compound, space group, case, experiment, functional, remark, calculated smallest direct gap [eV]
ordered Sc₀.₅Al₀.₅N, P-6m2, -, -, SCAN, -, 2.425
CsMgCl₃, P6₃/mmc, -, band gap = 8.5 eV, PBE0@PBE, -, 7.529
ilmenite MgTiO₃ (0001), -, 13.9 Å film, bulk MgTiO3 (R-3): band gap = 3.7 eV (298 K), LDA, -, 3.530
GeSi5, P3m1, "(11-20) surface, 5.9 Å film, hydrogen-capped", -, PBE0@PBE, -, 2.816
TiGeO₄ (100), Cmmm, 12.8 Å film, -, B3LYP, -, 3.512
trigonal Te, P3121, "(0001) surface, 6.0 Å film", bulk Te (P3121): band gap = 0.34 eV (300 K), LDA, -, 1.037
GeTe, -, "slab model of the (11-20) surface, about 10 Å thick", -, PBE0@PBE, -, 1.517
GaS, P-6m2, "atomically thin sheet, 4 layers", bulk GaS (P63/mmc): smallest direct gap = 2.92 eV (modulated reflectance at room temperature), HSE06@PBE, -, 2.862
ordered MgS₀.₇₅Te₀.₂₅ (11-20), P3m1, 8.3 Å film, -, rSCAN, -, 3.037
α-ZrNI, -, -, -, LDA, -, 1.168
NaCl-type KH (110), -, 4.0 Å film, -, HSE06, -, 3.644
GeSi₂N₄ (010), P2₁/m, 7.5 Å film, -, HSE06@PBE, -, 2.108
PbCdSSe (11-20), R3m, 6.1 Å film, -, GGA-PBEsol, -, 1.981
PdSeO₃, P2₁/m, "atomically thin sheet, 2 layers", -, HSE06@PBE, -, 2.812
beta-Sn₃N₄ (0001), -, 8.7 Å film, "bulk Sn3N4 (γ, spinel, Fd-3m): band gap = 1.6 eV (direct, approximate)", HSE06, -, 0.859
Na3Ag2F5, Immm, -, -, HSE06@PBE, -, 3.288
Zn₂PI, R3m, "atomically thin sheet, 4 layers", -, HSE06+D3(BJ), "doubtful: the run may have ended in a false, metastable or unconverged electronic or spin state", 1.717
NaBiAsBr, R3m, "sheet, 1 layer", -, PBE+D3(BJ), -, 0.450
HfO₂, -, "slab model of the (100) surface, about 10 Å thick", -, HSE06@PBE, -, 5.981
Mg₂SnO₄ (010), Pbam, 14.7 Å film, -, LAK, -, 3.977
InGaAlAs₃ (11-20), P3m1, 6.2 Å film, -, GGA-PBEsol, -, 0.567
ordered MgS₀.₆Se₀.₄, Cm, -, -, HSE06, -, 3.906
CaO, -, "(001) film, about 14 Å thick, with Mg for the outermost Ca", -, HSE06, -, 4.406
Ga2Al3P2As3, Cm, "(010) surface, 4.0 Å film", -, LDA, -, 2.030
ilmenite-type LiNbO₃ (11-20), -, 10.4 Å film, bulk LiNbO3 (R3c): smallest direct gap = 4.12 eV (optical absorption), HSE06@PBE, -, 5.744
Pb₃SeTe₂, P-3m1, -, -, GGA-PBEsol, -, 0.501
ordered SnS₁.₅Se₀.₅, Pm, "atomically thin sheet, 1 layer", -, HSE06@PBE, -, 1.854
ScCu₂InO₄, C2/m, -, -, GGA-PBEsol, -, 1.246
ordered CuIn₀.₅Al₀.₅O₂ (010), C2/m, 6.1 Å film, -, GGA-PBEsol, -, 0.486
ordered Cd₀.₇₅Zn₀.₂₅Se (010), Cm, 4.2 Å film, -, HSE06@PBE, -, 3.115
ordered AlP₀.₄As₀.₆ (100), I-4m2, 7.9 Å film, -, LDA, -, 1.542
thortveitite-type In₂Si₂O₇, -, -, -, HSE06@PBE, -, 4.696